Calculated properties

r2SCAN+rVV10 run on Ba2Bi3K2Rb (space group No. 121) finished: density = 5.08 g/cm³, cohesive energy Ec = 2.61 eV atom⁻¹
r2SCAN+rVV10 run on Tl2TeCl6 (space group R-3) finished: E_f = -1.03 eV atom⁻¹
r2SCAN+rVV10 run on Cu2O2Sr (space group No. 141) finished: density = 5.71 g/cm³, energy relative to the most stable decomposition products = 41 meV per atom, cohesive energy Ec = 4.73 eV atom⁻¹; vs measured: density 5.54 g/cm³ (single crystal, X-ray density, X-ray diffraction)
hybrid DFT (HSE06) run on BBe3O7Ta (space group No. 160) finished: theoretical E_gap = 5.36 eV
DFT (r2SCAN) run on Al2CuHo (space group No. 166) finished: volume per atom = 17.6 Å3/atom
r2SCAN+rVV10 run on Hf3N2S (space group No. 194) finished: volume per atom = 13.2 Å3/atom
DD-r2SCANH with spin-orbit coupling run on B2O6SnZr (space group No. 148) finished: theoretical E_gap = 5.41 eV
an independent-particle absorption spectrum (r2SCAN+rVV10, shifted to HSE06's gap) run on α-Cl2Pd (remark: by direct transitions alone, 0.51 eV above the indirect gap) finished: threshold energy hν for an absorption coefficient of 1 per micron = 2.84 eV
r2SCAN+rVV10 run on BrScTe (space group No. 59) finished: E_f = -1.65 eV atom⁻¹
r2SCAN+rVV10 run on K2SiP2 (space group Ibam) finished: wavenumber of the lowest optical phonon at the Γ point = 89 cm^-1, max. Gamma-point phonon frequency (incl. LO/TO splitting) = 496 cm^-1
r2SCAN+rVV10 run on CuLa2Se4Tl (space group No. 63), temperature: 300 finished: four-phonon (4ph) share of scattering among the phonons responsible for heat transport at 300 K from the Peierls–Boltzmann equation in r2SCAN = 27 %, phonon MFP at 50% of cumulative κL at 300 K from the Boltzmann transport equation with r2SCAN = 2.2 nm
DFT (r2SCAN) run on MgO6Pb2Te (space group No. 146) finished: static dielectric constant κ = 128.4
r2SCAN+rVV10 run on CuLaS2 (space group No. 14) finished: volume per atom = 20.4 Å3/atom; vs measured: volume 20.70 Å³/atom (diffraction)
r2SCAN, from the optical spectrum run on AgNaSb (space group No. 216) finished: plasma frequency of the Drude term = 5.16 eV
DFT (r2SCAN) run on AlO8TlV2 (space group No. 12) finished: static dielectric constant κ = 10.5
r2SCAN+U run on CoCuLi2O4 (space group No. 166) finished: density = 5.05 g/cm³, energy relative to the most stable decomposition products = 15 meV per atom
DFT-PBEsol run on BCaRu (space group No. 129) finished: E_f = -0.28 eV atom⁻¹
DFT (r2SCAN) run on S7Sc2Zr3 (space group No. 12) finished: minimum plasma frequency over polarization directions = 3.27 eV, flat-surface absorptance averaged over the solar spectrum = 54 %, T_vis (daylight, 200 nm thick film) = 2 %
DFT-PBEsol run on Cd2PdSr (space group No. 63), wavelength: 532, thickness: 10 finished: C*ab = 11, flat-surface absorptance averaged over the solar spectrum = 33 %, T_vis (daylight, 10 nm thick film) = 41 %, hyperbolic bandwidth = 0.00 eV, difference in %R between polarizations (λ = 532 nm) = 11 points
r2SCAN+rVV10 run on Cs2CdH4 (space group I4/mmm) finished: theoretical E_gap = 2.16 eV
DFT (r2SCAN) run on BaZn2N2 (space group P-3m1) finished: theoretical minimum direct energy gap = 1.17 eV
DFT (r2SCAN) run on GeRu2Y5 (space group No. 140) finished: total magnetic moment per atom = 0.00 Bohr magnetons per atom
HSE06 with spin-orbit coupling run on Cs2O5Te2 (space group No. 38) finished: CBM Rashba splitting coefficient calculated with HSE06 = 0.56 eV Å, uniaxial spin fraction at the CB edge (HSE06) = 97 %, overall proportion of CBM spin polarization along one axis from HSE06 = 97 %, valence-band-edge valley splitting calculated with HSE06 = 0.000 meV, HSE06 lowest direct band gap minus fundamental band gap, both including spin–orbit coupling = 0.00 eV
DFT (r2SCAN) run on Ni2ZnGe (space group Fm-3m) finished: E_f = -0.21 eV atom⁻¹
hybrid DFT (HSE06) run on CrSeBr (space group Pmmn) finished: theoretical E_gap = 1.08 eV
r2SCAN+rVV10 run on MoN2Sc (space group No. 194) finished: E_f = -1.31 eV atom⁻¹
DFT (r2SCAN) run on CF2Ho2 (space group No. 164) finished: volume per atom = 14.3 Å3/atom
phonons alone in PBEsol, at 300 K run on BHTi (space group No. 166) finished: electron mean free path at 300 K = 26.1 nm
hybrid DFT (HSE06) run on BiLiS2 (space group No. 166) finished: theoretical E_gap = 2.02 eV
r2SCAN+rVV10 run on CaI3Tl (space group No. 148) finished: theoretical E_gap = 3.71 eV
r2SCAN+rVV10 run on Cl3Sc2Se3Y (space group No. 2) finished: electron effective mass m* = 1.79 m₀
DFT (LDA) run on CdO4Rb2Ti (space group No. 82) finished: theoretical minimum direct energy gap = 3.36 eV